Computed values

cubic InB3N4 (P-43m, cubic)
functional: GFN1-xTB (tight binding)
bulk modulus B_0: 249 GPa

trigonal HfMoCN (P3m1, trigonal)
functional: PET-OMAD-S (machine-learned potential)
bulk modulus B_0: 276 GPa

orthorhombic MgZnSSe (Pmm2, orthorhombic), +2.4% biaxial strain in the (010) plane
functional: GGA-PBEsol
bulk modulus B_0: 54 GPa

rhombohedral NbSiC2 (R3m, rhombohedral)
functional: PET-OMAD-S (machine-learned potential)
bulk modulus B_0: 196 GPa

trigonal BeCdSSe (P3m1, trigonal)
functional: MACE-MPA-0 (machine-learned potential)
bulk modulus B_0: 58 GPa

zinc-blende ZnSe
functional: GGA-PBEsol
bulk modulus B_0: 65 GPa
experiment: bulk modulus 62.4 GPa

Na4Mg3ZnAs4 (I-42m)
functional: PET-OMAD-S (machine-learned potential)
bulk modulus B_0: 34 GPa

SnH2 (I4/mmm)
functional: GGA-PBEsol
bulk modulus B_0: 49 GPa

zinc-blende GaP (F-43m), +1.2% biaxial strain in the (001) plane
functional: GGA-PBEsol
bulk modulus B_0: 80 GPa
experiment: unstrained GaP (cubic, F-43m): bulk modulus 89 GPa

cubic ZrPtGe (F-43m, cubic)
functional: SCAN
bulk modulus B_0: 165 GPa

tetragonal ordered AlAs0.5Sb0.5 (P-4m2, tetragonal), +1% biaxial strain in the (001) plane
functional: GGA-PBEsol
bulk modulus B_0: 59 GPa

monoclinic ordered Zn0.5Cd0.5Se (Cm, monoclinic)
functional: PET-OMAD-S (machine-learned potential)
bulk modulus B_0: 55 GPa